* Sn2GePb7 (R3m, No. 160): MACE-MPA-0 (machine-learned potential) atomic volume 39.0 Å³ per atom
* GaAuBi2 (R3m): PET-MAD-S 1.6 (machine-learned potential) atomic volume 32.0 Å³ per atom
* TaNbWMo (I4/mmm): HSE06 atomic volume 16.6 Å³ per atom
* A15 V3Au (Pm-3n), +1.6% biaxial strain in the (110) plane: LDA atomic volume 13.8 Å³ per atom; vs experiment: unstrained V3Au (Pm-3m): volume 15.57 Å³/atom (diffraction)
* SnTe (Cmc2_1, No. 36): r2SCAN+rVV10 atomic volume 32.3 Å³ per atom; vs experiment: SnTe (Fm-3m): volume 31.55 Å³/atom (diffraction)
* CoRu3 (P4/mmm, No. 123): r²SCAN atomic volume 12.7 Å³ per atom
* WGe5C6 (C222, No. 21), pressurized to 3 GPa: HSEsol atomic volume 11.9 Å³ per atom
* In4SbPBi2 (I-4, No. 82): r²SCAN atomic volume 34.1 Å³ per atom
* BeZnS2 (P-4m2): r²SCAN atomic volume 16.9 Å³ per atom
* Zn2SSe (P3m1), -0.5% biaxial strain in the (0001) plane: PBEsol atomic volume 20.7 Å³ per atom
* AgCuAl2S4 (I-42m): PBEsol atomic volume 19.3 Å³ per atom
* Pb2SSe (I4_1/amd, No. 141): r²SCAN atomic volume 28.1 Å³ per atom
* Cu3TaSe4 (P-43m): TM atomic volume 21.3 Å³ per atom
* LaIrSb (I4_1md, No. 109): r²SCAN atomic volume 25.2 Å³ per atom
* Pb5SnS2Te4 (Pm, No. 6), (100) biaxial strain, ε = -1.2%: PBEsol atomic volume 29.9 Å³ per atom
* LaRhBN (P4/nmm, No. 129): PBEsol atomic volume 13.7 Å³ per atom